We ran PET-MAD-S 1.6 (machine-learned potential) on a neutral lead monovacancy in AgPb (Pm-3m, cubic) (supercell of 32 atoms, under silver-rich conditions) and found that its energy of formation is 0.36 eV. We ran MACE-MPA-0 (machine-learned potential) on a TaRuCoAl(110) slab (P4mm, tetragonal) (4.4 Å thick layer) and found that its E_surf is 2.00 J m-2. When a tungsten dopant on a niobium site in Li2NbAsO6 (R3, rhombohedral) (1-in-4 replacement) is calculated with GGA-PBE (remark: doubtful: it includes the strain energy of another functional's geometry), the substitution energy is 2.22 eV. We ran LDA on the (11-20) surface of Ni2SeS (P-6m2) (5.4 Å film) (remark: doubtful: it includes the strain energy of another functional's geometry) and found that its E_surf is 0.81 J m-2. We ran SevenNet-l3i5 (machine-learned potential) on a strontium carbonate(110) slab (Pnma, orthorhombic) (11.2 Å thick layer) and found that its E_surf is 0.54 J m-2. When a neutral Sc-on-Y antisite (site 1 of 2) in Y2Sc2InN5 (R3m) (30-atom cell) is calculated with GGA-PBE, the computed largest gap near EF is 0.580 eV and the computed HOMO-LUMO gap is 0.580 eV. We ran GGA-PBEsol on BaSiN2 (Cmce, orthorhombic) and found that its formation energy per atom is -1.31 eV atom⁻¹. When ordered Sn0.4Ge0.6 (Cm, monoclinic) is calculated with GGA-PBEsol, the formation energy per atom is 0.03 eV atom⁻¹. When anti-CdI2-type silver(I) oxide is calculated with LDA (VWN), the electronic density of states near the Fermi level (within about 0.2 eV) is 0.613 states/eV per atom and the mean magnitude of the group velocity on the Fermi surface is 3.920 10⁵ m/s. We ran HSE on a neutral sulfur monovacancy (site 1 of 2) in a sheet of arsenic(III) sulfide (30-atom simulation cell) and found that its ionization potential is 5.62 eV. As measured, bulk GeBi2Te4 (alloy, R-3m) has a band gap of 0.18 eV (10 K, photon-energy-dependent ARPES). When a sheet of GeBi2Te4 (R3m) (1 layer) is calculated with HSE, the computed minimum vertical band gap is 0.879 eV. When a freestanding sheet of BiSb3Se3Te3 (Cm, monoclinic) (1L) is calculated with PBE+D3(BJ) (remark: doubtful), the ionization potential is 5.47 eV. When a neutral sulfur-on-platinum antisite (next to 2 S and 4 Se) in ordered PtS0.5Se1.5 (Cm, monoclinic) (36-atom simulation cell) is calculated with PBE+D3(BJ), the mean outward relaxation of the nearest neighbours around the defect is 0.134 Å and the maximum host-atom displacement is 0.511 Å. We ran r²SCAN+rVV10 on a (110) film of PbSe (about 13 Å thick, with Sn for the outermost Pb) and found that its ionization potential is 5.22 eV. We ran rSCAN on a Te5Se(100) slab (P2, monoclinic) (17.4 Å thick layer) and found that its ionization potential is 5.23 eV. We ran HSE06+D3(BJ) on CdZn2SSe2 (Cm, monoclinic) and found that its computed minimum vertical band gap is 2.028 eV.